Simulation summary

At the r²SCAN level, ZrSiTe (zirconium silicon telluride) in I4/mmm shows a V/N of 25.8 Å³/atom. When ZrSiTe (P4/nmm) is measured, the volume is 21.58 Å³/atom (diffraction).
At the DFT code (r2SCAN) level, CdTe, doped with 10^18.3 cm⁻³ Li, grown at 1000 °C with anion share 0 (remark: in holes, at the solubility limit) shows a log10 of the maximum achievable doping in cm⁻³ of 18.30.
At the r²SCAN level, KCdP in P6₃/mmc shows a mass per unit volume of 3.64 g cm⁻³, an energy relative to competing phases of -91 meV/atom and a cohesion energy of 2.25 eV/atom.
According to r2SCAN+rVV10, MnICl in Pmmn has a calculated direct gap Eg^dir of 1.76 eV.
At the RPBE level, a LaNiGa₂(010) slab in Cmcm shows a RPBE-calculated nitrogen adsorption energy ΔE_N* of -0.90 eV.
According to r2SCAN+rVV10, Th7Se8 in Fm-3m has a V/N of 27.1 Å³/atom.
At the VASP (LDA) level, AlAs (Hg knock-on, strain −2%) shows a displacement energy Ed of 9.23 eV, a barrier height for the return path of 0.223 eV and a defect-pair relaxation volume V_rel of -10.3 Å³.
According to r²SCAN, SrRuIr2B2 in Cmmm has a largest atomic magnetic moment of 0.26 μB, a μ_0M_s of 0.00 T, an absolute spin polarisation at the Fermi level of 0.0 % and a min(E_non-FM) − EFM of -3 meV per magnetic atom.
At the r²SCAN level, BeCN₂ in Pna2₁ shows a V/N of 6.1 Å³/atom.
At the DFT code (r2SCAN) level, AlSb, doped with 10^18.7 cm⁻³ Ge, grown at 900 °C with anion share 0 (remark: in holes, at the solubility limit) shows a log10 of the maximum achievable doping in cm⁻³ of 20.43.
At the r²SCAN level, a NbPtGe(001) slab in Pnma shows an E_vac − EF of 4.53 eV.
At the r2SCAN+rVV10 level, Na₃ScBr₆ in P2₁/c shows a V/N of 27.1 Å³/atom. Experimentally, Na3ScBr6 (P-31c) has a volume of 29.78 Å³/atom (diffraction).
At the RPBE against the same mixture level, Ba₂Pd₂In in C2/c (compare: mixture) shows an energy above the competing-phase mixture (RPBE) of -7 meV/atom.
At the r²SCAN level, Ruddlesden-Popper Sr2SnO4 in I4/mmm shows a V/N of 14.8 Å³/atom.
According to HSE06, NaVMoO₆ in P2₁/m has a calculated band gap of 4.15 eV.
According to r2SCAN+rVV10, InOBr in Pmmn has a V/N of 21.2 Å³/atom.